DFT results

r2SCAN gives Al4As3Sb (R3m) (+2% uniaxial strain along [0001]) a m$_h$* (harmonic average over directions) of 0.272 m₀, a total energy per atom referenced to zero strain of 3.869 meV atom⁻¹ and a stress along the uniaxial loading direction (positive for tension) of 2.539 GPa.
PBEsol predicts that HfScZn$_4$ (P6$_3$mc) has a density of states within about 0.4 eV of the Fermi energy of 0.882 states/eV per atom, a G$_{VRH}$ of 64.38 GPa, a Hill-averaged Young's modulus of 161.2 GPa, an elastic stiffness constant C$_{11}$ of 194.5 GPa, an elastic stiffness constant C$_{12}$ of 70.77 GPa and an elastic stiffness constant C$_{13}$ of 60.87 GPa.
PBEsol predicts that WPd$_2$Pt (I4/mmm) (+4.5% (001) biaxial strain, out-of-plane dimension fixed) has a density of states within about 0.2 eV of the Fermi energy of 0.735 states/eV per atom, a mean Fermi velocity ⟨v$_F$⟩ of 3.864 10⁵ m/s, a total energy per atom referenced to zero strain of 103.0 meV atom⁻¹ and a mean biaxial stress (tension positive) of 22.09 GPa.
HSE06+D3(BJ) gives C$_5$H$_5$BrNO$_4$Re (P$\bar{1}$) (at 1 gigapascals) (remark: without LO-TO splitting) a top zone-centre optical mode of 3417 cm^-1.
mBEEF gives Sr$_2$CdH$_6$ (P$\bar{3}$m1) (at the lattice parameters of Sr$_2$MgH$_6$) a m$_h$* (harmonic average over directions) of 0.454 m₀.
PBEsol gives thortveitite-type Mg$_2$P$_2$O$_7$ a calculated bandgap of 5.43 eV.
PET-OMAD-S (machine-learned potential) predicts that CaLaAuCd (F$\bar{4}$3m) has a longitudinal sound speed in the polycrystalline material of 3.302 km/s, an aggregate shear-wave velocity V$_S$ of 1.681 km/s and a Debye temperature from elastic constants of 189.2 K.
LDA predicts that CsPbBr$_3$ (I4/mcm) has a formation energy per atom of -1.59 eV per atom.
WC gives Ba$_2$CdN$_2$ (I4/mmm) (+1% [110] uniaxial strain, lateral dimensions fixed) a calculated bandgap of 0.34 eV.
LDA gives ordered PbSe$_{0.5}$S$_{0.5}$ (P4/mmm) a formation energy per atom of -0.55 eV per atom.
HSE06 gives Pb$_2$AgCuS$_2$F$_2$ (P$\bar{4}$m2) a strong optical absorption onset E$_{onset}$ at 10 μm⁻¹ of 2.617 eV, a power reflection coefficient at 589 nm of 23.67 %, a n(589 nm) of 2.895, a k (589 nm) of 0.000, a n(193 nm) of 1.951 and a k (193 nm) of 1.576.
SCAN predicts that ordered Ta$_{1.75}$Nb$_{0.25}$C (Pm) has a calculated bandgap of 0.00 eV.
r2SCAN predicts that Cd$_2$SnSSe$_2$ (P$\bar{3}$m1) has a calculated bandgap of 0.00 eV.
rev-vdW-DF2 predicts that Nb$_2$MoS$_2$Se$_4$ (P3m1) (-1.2% axial strain in the [11$\bar{2}$0] direction) has a mean transverse normal strain of 0.263 %.
LDA gives TiMoS$_2$Te$_2$ (P$\bar{6}$m2) an atomic volume of 20.7 Å3/atom.
HSE06 gives Ru$_4$CoIr$_7$ (C2) (-2.4% axial strain in the [010] direction) a calculated bandgap of 0.00 eV.
LDA gives RhCo$_4$ (I4/m) a density of states within about 0.2 eV of the Fermi energy of 1.345 states/eV per atom, a spin polarization near E$_F$ of -45.63 % and a largest on-site spin moment of 1.729 Bohr magnetons.
r²SCAN+D3(BJ) gives C$_5$H$_5$Cl$_3$Hf (P2$_1$/m) (at 1.5 gigapascals) a calculated direct gap E$_g$,dir of 4.100 eV.
r2SCAN predicts that UAsTe (P4/nmm) has a bulk elastic modulus of 70 GPa.
Measurements on TaO2 (P42/mnm) find a band gap of 0.3 eV (film, spectroscopic ellipsometry). HSE06 gives TaO$_2$ (I4$_1$/amd) a calculated bandgap of 0.00 eV.
PBEsol gives NiAg$_2$Mn$_2$O$_6$ (R3) (at 6 gigapascals) a CBM effective mass of 1.39 m₀.
r2SCAN predicts that In4NP2As (I-42m) has a mass per unit volume of 5.418 g cm⁻³, a mean nearest-neighbour distance of 2.353 Å, a unit-cell edge length a of 5.731 Å and a unit-cell parameter c of 22.77 Å.
AM05 predicts that Br1 Cl5 Cs2 Ru1 (No. 107) has a calculated bandgap of 0.00 eV.
PBEsol+SOC gives ZrNbC$_2$ (P$\bar{6}$m2) (at 5 gigapascals) a density of states within about 0.2 eV of the Fermi energy of 0.507 states/eV per atom and a mean Fermi velocity ⟨v$_F$⟩ of 4.450 10⁵ m/s.
r2SCAN predicts that W2V2CN3 (Cmmm) has a mass per unit volume of 11.31 g cm⁻³, a mean nearest-neighbour distance of 2.087 Å, a unit-cell edge length a of 6.038 Å, a cell length b of 8.455 Å, a unit-cell parameter c of 3.012 Å and an average distance from the W site to its 6 nearest neighbors of 2.127 Å.
r²SCAN+D3(BJ)-ATM gives C$_{18}$H$_8$N$_4$O$_2$ (C2/m) (+2% axial strain in the [100] direction) (remark: doubtful) a m$_h$* (harmonic average over directions) of 1.959 m₀.
HLE17 predicts that CSe$_2$ (P4$_2$/mnm) (at 4.5 gigapascals) (remark: doubtful) has a m$_h$* (harmonic average over directions) of 0.600 m₀.
r²SCAN+D3(BJ) predicts that Hf2ZrSn2S10 (P-3m1) has a mass per unit volume of 4.930 g cm⁻³, a mean nearest-neighbour distance of 2.553 Å, a unit-cell edge length a of 3.645 Å, a unit-cell parameter c of 29.46 Å and an average distance from the S site to its 3 nearest neighbors of 2.553 Å.
vdW-DF-cx gives SrAu$_3$Ni$_2$ (P6/mmm) a magnetic moment per atom of 0.00 μ_B/atom.
PBEsol gives RuRh (Pmma) an atomic volume of 13.4 Å3/atom.
PBEsol gives KBrF6 (R-3m) a calculated direct gap E$_g$,dir of 3.854 eV.
HSE06 predicts that H$_4$NiNBr$_3$ (P6$_3$) has a calculated bandgap of 3.36 eV.